Calculated properties

When O16PtZn7 in No. 2 (no spin) is calculated with DFT (r2SCAN), the volume is 10.0 Å³/atom.
When the Ti-V-Ru compound Ti2V2Ru in No. 139 is calculated with DFT (r2SCAN), the elongation of the equilibrium shape is 1, the flatness of the equilibrium shape is 1.04, the mean surface energy of the equilibrium shape is 2.46 J/m², the formation energy of a 5 nm particle is -0.074 eV per atom and the sphericity of the equilibrium shape is 0.97.
We ran DFT (r2SCAN) on the scandium oxide Sc2O in No. 164 and found that its formation energy is -2.11 eV/atom.
When the tantalum iron boride TaFe2B2 in No. 26 is calculated with DFT (r2SCAN), the density is 10.41 g/cm³, the energy above competing phases is 91 meV/atom, the cohesive energy is 6.34 eV/atom and the states at Fermi level is 0.41 per eV per atom.
When the (010) surface plane of barium niobium nitride Ba2NbN3 in No. 15 is calculated with DFT (r2SCAN), the ionization potential is 2.23 eV.
When the niobium nickel telluride NbNi6Te2 in No. 119 is calculated with DFT (r2SCAN), the density is 8.25 g/cm³, the energy above competing phases is 131 meV/atom, the cohesive energy is 4.42 eV/atom and the states at Fermi level is 0.52 per eV per atom.
We ran the study of a defect (r2SCAN, against HSE06's band edges) on the S(i) defect in bismuth tin oxide Bi12SnO20 in No. 197 and found that its defect's formation energy in mid-gap, under the growth that favours it is 2.24 eV and its interstitial's formation energy in mid-gap, from its element is 1.30 eV.
We ran DFT (r2SCAN) on the (110) surface plane of Heusler AlCo2Hf and found that its surface energy is 2.37 J/m2.
When the yttrium copper germanide Y2Cu2Ge3 in No. 63 is calculated with r2SCAN+rVV10, the density is 6.90 g/cm³, the energy above competing phases is 10 meV/atom, the cohesive energy is 4.86 eV/atom and the states at Fermi level is 0.22 per eV per atom.
When the zirconium cobalt arsenide Zr2CoAs in No. 11 is calculated with DFT (r2SCAN), the volume is 17.7 Å³/atom.
We ran DFT (r2SCAN) on the Sc-Cu-Al compound ScCuAl in No. 74 and found that its calculated band gap is 0.00 eV.
We ran DFT (r2SCAN) on the (311) surface plane of cesium cerium oxide Cs2CeO3 in No. 36 and found that its surface energy is 0.39 J/m2.
When the (310) surface plane of antiperovskite CInTi3 in No. 221 is calculated with DFT (r2SCAN), the surface energy is 2.35 J/m2.
When 2H-AgInO2 in P63/mmc is calculated with DFT (r2SCAN), the volume is 14.8 Å³/atom. As measured, AgInO2 (R-3m) has a volume of 14.63 Å³/atom (diffraction).
When the La-Mg-Sn compound LaMg4Sn2 in No. 136 is calculated with DFT (r2SCAN), the volume is 25.4 Å³/atom.
When ZrAl2Ge in I4/mmm is calculated with DFT (r2SCAN), the bulk modulus is 114 GPa.
When palmierite-type strontium orthovanadate is calculated with DFT (r2SCAN), the volume is 14.1 Å³/atom. In the lab, it shows a volume of 14.10 Å³/atom (diffraction).
When Ti2AlO in P63/mmc is calculated with DFT (r2SCAN), the magnetic moment is 0.00 μB/atom.
When Be15SnTe8S8 in C2 is calculated with DD-r2SCANH with spin-orbit coupling, the calculated band gap is 1.75 eV.
We ran DFT (r2SCAN) on MoSi2-type PdTi2 and found that its formation energy is -0.45 eV/atom.
We ran r2SCAN+rVV10 on Hg2ISb in No. 115 (no spin) and found that its formation energy is -0.07 eV/atom.
We ran r2SCAN+rVV10 on the yttrium silicide Y5Si3 in No. 193 and found that its shear modulus is 58 GPa and its Young's modulus is 139 GPa.
We ran DD-RSH-CAM, as a correction to r2SCAN on the (10-1) surface plane of aluminum phosphate (AlPO4) in No. 4 and found that its electron affinity by DD-RSH-CAM is 0.88 eV and its ionisation energy by DD-RSH-CAM at the most stable face is 11.99 eV.
When the H(i) defect in Ir-Zn compound IrZn4 in No. 87 is calculated with DFT (r2SCAN) (remark: in a cell of 15 atoms), the binding energy of one added H atom is -0.46 eV and the volume that one added H atom takes up is 4.6 Å³.
We ran RPBE on the (0001) surface of Hf2Al3C4 in P63/mmc and found that its adsorption energy of N by RPBE is -0.62 eV.
When the (011) surface plane of Yb-Zn compound YbZn2 in No. 74 is calculated with RPBE (remark: relaxed again to a volume 10% larger than its try's), the adsorption energy of C by RPBE is 2.67 eV.
When copper(I) sulfide (Cu2S) in No. 96 is calculated with DFT (r2SCAN), the formation energy is -0.20 eV/atom. Experiment gives Cu2S (α) a formation enthalpy of -0.275 eV/atom (298.15 K).
We ran DFT (r2SCAN) on the (112) surface plane of barium silver telluride BaAgTe2 in No. 129 and found that its work function is 3.32 eV.
We ran r2SCAN+rVV10 on the (112) surface plane of chalcopyrite-type CuN2P (remark: may be polar) and found that its surface energy is 1.89 J/m2.
When aluminum monoxycarbide (Al2CO) in No. 166 is calculated with DFT (r2SCAN), the calculated least direct gap is 1.21 eV.
When the (0001) surface plane of potassium gold antimonide K3Au3Sb2 in No. 166 is calculated with HSE06, as a correction to r2SCAN+rVV10, the ionisation energy by HSE06 is 3.32 eV and the electron affinity by HSE06 is 1.92 eV.
We ran r2SCAN (on a learned potential's structures, which DFT didn't relax again where its forces were small, with any size correction from that potential's own relaxations) on Mg3V2O8 in Cmce and found that its migration barrier for interstitial H along the easiest path is 0.419 eV.